First-principles data

CdZrZnSn (Pmmm, #47); DFT-LDA; electronic density of states near the Fermi level (within about 0.2 eV): 0.379 states/eV per atom; average electron speed at the Fermi level: 6.377 10⁵ m/s
BeZn₃O₄ (I-42m, #121); DFT-LDA; atomic volume: 10 A^3/atom
LiAuO₂ (Cmcm, #63); SevenNet-0 (machine-learned potential) (remark: without LO-TO splitting); highest phonon wavenumber at q = 0 (without LO–TO splitting): 608 cm-1
HfMo₂C₃ (P-3m1, #164); SevenNet-l3i5 (machine-learned potential); bulk modulus B: 317 GPa
Nb₂C (P-3m1, #164); r2SCAN meta-GGA; atomic volume: 14 A^3/atom
BaSrTe₂ (R-3m, #166), [11-20] axis strained uniaxially by -1.5%; PBEsol+D3 (remark: without LO-TO splitting); highest phonon wavenumber at q = 0 (without LO–TO splitting): 142 cm-1
BaLaZn2Si2 (P-3m1), +2% biaxial strain in the (0001) plane; DFT (PBEsol); lowest zone-center optical phonon frequency (negative if imaginary): 71.17 cm-1
RbLiZnSe2 (I-4m2); r2SCAN meta-GGA; E_f: -1.3 eV atom⁻¹
MoPt4 (I4/m), +1% biaxial strain in the (001) plane; BLYP; atomic volume: 17 A^3/atom
La3P2Te (Immm); r2SCAN meta-GGA; cell length a: 4.342 Å; b-axis length: 6.244 Å; c-axis length: 13.24 Å; calculated density: 5.608 g/cc; ⟨dNN⟩: 3.008 Å; average bond length from Te to its 6 closest atoms: 3.216 Å
FeSi-type PdAl, +0.75% shear, axes [110] and [001]; MS-PBEl; electronic density of states near the Fermi level (within about 0.2 eV): 0.261 states/eV per atom
MgVN₂ (R-3m, #166); PET-OMAD-S (machine-learned potential); bulk modulus B: 235 GPa
TiSi₂C₃ (P6₃mc, #186), [0001] axis strained uniaxially by +3%; SOGGA11; total energy per atom referenced to zero strain: 11.85 meV atom⁻¹; uniaxial stress (+ tensile, − compressive): 11.38 GPa
fluorite-type PtSn₂ (Fm-3m, #225), (110) biaxial strain, ε = -2.4%; optB88-vdW; lowest zone-center optical phonon frequency (negative if imaginary): 106.1 cm-1
Rh₈CoNi (P2/m, #10); PET-OMat-S (machine-learned potential); polycrystalline transverse sound velocity: 3.377 km s⁻¹; Debye temperature (elastic): 468.5 K
zinc-blende BeS (F-43m, #216); r2SCAN meta-GGA; energy relative to wurtzite: -7.66 meV atom⁻¹
NaLaSnO4 (P4/nmm); SOGGA11 (remark: doubtful: it includes the strain energy of another functional's geometry); E_f: -1.9 eV atom⁻¹
Ti₂Ag (I4/mmm, #139); OFR2; E_f: -0.1 eV atom⁻¹; vs expt.: formation enthalpy -6.901 kJ/mol (powder, direct synthesis calorimetry)
Ti₂SiGeO₈ (I-4m2, #119), fixed Sn₂SiGeO₈ cell; DFT (PBEsol) (remark: doubtful: two programs disagree under PBEsol); lowest zone-center optical phonon frequency (negative if imaginary): -70.07 cm-1
BaMn2Sn2 (I4/mmm); r2SCAN meta-GGA; atomic volume: 27 A^3/atom
CaLu₂AlO (P4/mmm, #123); HSE12s; calculated electronic band gap: 0.0 eV
K3Lu3SeS5 (P31m); CAM-B3LYP; VRH shear modulus G: 28.16 GPa; modulus of elasticity (Hill average): 70.11 GPa; ω_max(Γ) of the simulation cell: 277.5 cm-1; ΔH_mix relative to KLuSe₂ (P-3m1) and KLuS₂ (P-3m1): 3.319 meV atom⁻¹; Voigt-Reuss-Hill Poisson ratio ν_VRH: 0.245; polycrystalline P-wave velocity: 4.222 km s⁻¹
BeCdSe₂ (Pmn2₁, #31); DFT (PBEsol); VRH shear modulus G: 27.60 GPa; modulus of elasticity (Hill average): 71.97 GPa; Voigt-Reuss-Hill Poisson ratio ν_VRH: 0.304; polycrystalline P-wave velocity: 4.285 km s⁻¹; polycrystalline transverse sound velocity: 2.275 km s⁻¹
In₄BSb₅ (Imm2, #44); PET-OMAD-S (machine-learned potential); atomic volume: 30 A^3/atom
Ag₂CdSnSe₃S (Pm, #6); DFT (PBEsol); VRH shear modulus G: 10.46 GPa; modulus of elasticity (Hill average): 29.37 GPa; ω_max(Γ) of the simulation cell: 252.1 cm-1; ΔH_mix relative to Ag₂CdSnS₄ (Pm) and Ag₂CdSnSe₄ (Pm): 18.39 meV atom⁻¹; Voigt-Reuss-Hill Poisson ratio ν_VRH: 0.404; polycrystalline P-wave velocity: 3.397 km s⁻¹
A15 V3Ir (Pm-3n), +1.2% biaxial strain in the (111) plane; r2SCAN+D3(BJ); electronic density of states near the Fermi level (within about 0.2 eV): 0.520 states/eV per atom; total energy per atom referenced to zero strain: 5.055 meV atom⁻¹; mean in-plane stress (negative in compression): 5.026 GPa
TaRuCoAl (P4mm, #99); PET-OMat-S (machine-learned potential); atomic volume: 14 A^3/atom
GaAl3As2Sb2 (P3m1), +3.38% shear strain between [0001] and [11-20]; WC (remark: doubtful: the gap is so narrow that the bands may be crossed or inverted); calculated smallest direct gap: 0.024 eV
Mo₃WO₁₂ (Cm, #8), at 6 GPa; GLLB-SC; calculated electronic band gap: 2.6 eV
Rh₂Ni₃ (I4/mmm, #139); PET-OMat-S (machine-learned potential); VRH shear modulus G: 92.67 GPa; modulus of elasticity (Hill average): 242.4 GPa; elastic stiffness coefficient c11: 347.4 GPa; elastic stiffness coefficient c12: 127.5 GPa; elastic stiffness coefficient c13: 177.8 GPa; elastic stiffness coefficient c33: 243.9 GPa
Si₂Ge₃C (Imm2, #44), (001) biaxial strain, ε = +1%; MACE-MPA-0 (machine-learned potential); lowest zone-center optical phonon frequency (negative if imaginary): 100.0 cm-1
HfTiAu₂ (P4mm, #99); r2SCAN meta-GGA; basal-plane resistivity due to electron-phonon scattering at 300 K: 14.81 micro-ohm cm; 300 K lattice-scattering resistivity along c: 28.87 micro-ohm cm; λep: 0.257; electron mean free path λ (300 K): 8.596 nm